Computed values

Task: estimate the rigid-ion Morse (force field) result for CaZrO3 (R-3).
Answer: Voigt–Reuss–Hill shear modulus 60.95 GPa, E_Hill 160.0 GPa, elastic stiffness constant C11 252.3 GPa, elastic stiffness constant C12 126.3 GPa, elastic stiffness constant C13 96.38 GPa and elastic stiffness constant C33 172.7 GPa
Experiment gives CaZrO3 (Pnma) a Young's modulus of 180 GPa (ceramic).

Q: What does PBEsol+D3 give for Ba3CdO4 (Cmmm)?
A: The frequency of the lowest Γ-point optical mode (negative values denote imaginary frequencies) is -106.1 cm-1.

Q: What does DFT-r2SCAN give for TiW2C2 (Immm) (remark: without LO-TO splitting)?
A: The ω_max(Γ) is 698 cm-1.

Task: estimate the DFT-r2SCAN result for CuInS2 (R3m).
Answer: cell volume per atom 21 Å³ per atom
When CuInS2 (I-42d) is measured, the volume is 21.22 Å³/atom (diffraction).

Q: What does DFT (LDA) give for AgCuSb (F-43m)?
A: The compression modulus is 103 GPa.

Task: estimate the PET-OMat-S+D3(BJ) (machine-learned potential) result for Al2PSb (Pmc21) (+0.5% biaxial strain in the (001) plane).
Answer: cell volume per atom 24 Å³ per atom

Q: What does optB86b-vdW give for CaAgAs (I4/mmm) (on the lattice of CaLiAs)?
A: The theoretical electronic band gap is 0.0 eV.

Q: What does DFT-r2SCAN give for SnSi7 (I-42m) (at 1 GPa)?
A: The theoretical electronic band gap is 0.6 eV.

Task: estimate the PET-OMat-S (machine-learned potential) result for YCuPdIn (F-43m) (remark: without LO-TO splitting).
Answer: ω_max(Γ) 168 cm-1

Q: What does DFT-HSE06 give for Ti5TaN6 (P-3m1)?
A: The theoretical electronic band gap is 0.0 eV.

Task: estimate the DFT-HSE06 result for YZnGa2 (P4/mmm).
Answer: theoretical electronic band gap 0.0 eV

Q: What does DFT-PBEsol give for Y2AgAu (Fm-3m)?
A: The formation energy is -0.6 eV per atom.